Simulation summary

GGA-PBE predicts that antifluorite K2Se (Fm-3m) (at 1 GPa) has a mean atomic volume of 36.7 Å³ per atom. In experiments on K2Se (Fm-3m) at ambient pressure, the volume is 37.69 Å³/atom (diffraction).
GGA-PBEsol predicts that Sr2ZnN2 (strontium zinc nitride) (I4/mmm, #139) (under biaxial strain of +2.25% in the (001) plane) (remark: without LO-TO splitting) has a highest phonon wavenumber at q = 0 (without LO–TO splitting) of 671 cm^-1.
AM05 gives Rb (Im-3m, #229) (pressurized to 3 GPa) a mean atomic volume of 56.8 Å³ per atom. Experiment gives Rb (Im-3m) at ambient pressure a volume of 88.23 Å³/atom (77 K, diffraction).
r²SCAN predicts that zinc-blende AlAs (-0.5% uniaxial strain parallel to [001]) has a direction-averaged hole mass mh (harmonic mean) of 0.268 m_e, a strain energy of 0.151 meV atom⁻¹ and a uniaxial tensile stress (negative in compression) of -0.404 GPa.
r²SCAN gives TaWMo intermetallic (I4mm, #107) a near-Fermi-level density of states (DOS, window half-width ≈ 0.2 eV) of 0.357 states/eV per atom, a ⟨vF⟩ of 8.240 10⁵ m/s, an orientationally averaged unscreened plasma frequency of 6.757 eV, a Drude ħω_p (ab-plane component) of 7.000 eV, a bare c-axis plasma frequency ωp,c of 6.243 eV and a direction-averaged ρλ of 9.885 10⁻¹⁶ Ω m².
PET-OMAD-S (machine-learned potential) gives SrGaGeH (P3m1, #156) a single-crystal elastic constant C44 of 36.32 GPa, a Poisson's ratio (Voigt–Reuss–Hill average) of 0.225, a polycrystalline longitudinal sound velocity of 4.241 km/s, a vt (polycrystal) of 2.528 km/s and a Debye temperature from elastic constants of 314.7 K.
GGA-PBEsol predicts that TaGa3 (Pm-3m) has a near-Fermi-level density of states (DOS, window half-width ≈ 0.2 eV) of 0.638 states/eV per atom, a single-crystal elastic constant C11 of 120.2 GPa, a single-crystal elastic constant C12 of 131.4 GPa and a single-crystal elastic constant C44 of 41.56 GPa.
SevenNet-0 (machine-learned potential) predicts that HfNbB2 (R-3m) (remark: without LO-TO splitting) has a highest phonon wavenumber at q = 0 (without LO–TO splitting) of 581 cm^-1.
rigid-ion Morse (force field) gives periclase (MgO) ([001], [110] shear strain component = +1.12%) a strain energy of 0.392 meV atom⁻¹ and a tangential stress of 1.177 GPa.
GGA-PBEsol predicts that B2 MgLa (Pm-3m, #221) (+2% uniaxial strain parallel to [001]) has a ρph(300 K) in the ab plane of 42.20 μΩ·cm, a phonon-limited electrical resistivity ρc at 300 K of 41.24 μΩ·cm and an electron MFP at 300 K of 3.703 nm.
r²SCAN predicts that PdTe2 (P-3m1) (at 1 GPa) has a bulk resistivity × MFP, basal plane of 13.05 10⁻¹⁶ Ω m² and a ρλ product along [001] of 15.21 10⁻¹⁶ Ω m².
PBE+D3(BJ) predicts that fcc Ag (under biaxial strain of -3% in the (001) plane) (remark: doubtful) has a strain energy of 9.174 meV atom⁻¹.
HSE06 gives antifluorite Na2S a calculated E_gap of 3.54 eV.
r²SCAN+rVV10 predicts that B4P3N (Cm, #8) has a direction-averaged hole mass mh (harmonic mean) of 0.344 m_e.
GGA-PBEsol predicts that Ru2GeHf (P4/mmm, #123) (remark: doubtful) has a near-Fermi-level density of states (DOS, window half-width ≈ 0.2 eV) of 0.308 states/eV per atom.
GGA-PBEsol gives ordered In0.5Al0.5P (P-4m2, #115) (+0.8% uniaxial strain parallel to [110]) a polycrystalline longitudinal sound velocity of 5.833 km/s, a vt (polycrystal) of 3.201 km/s and a Debye temperature from elastic constants of 374.7 K.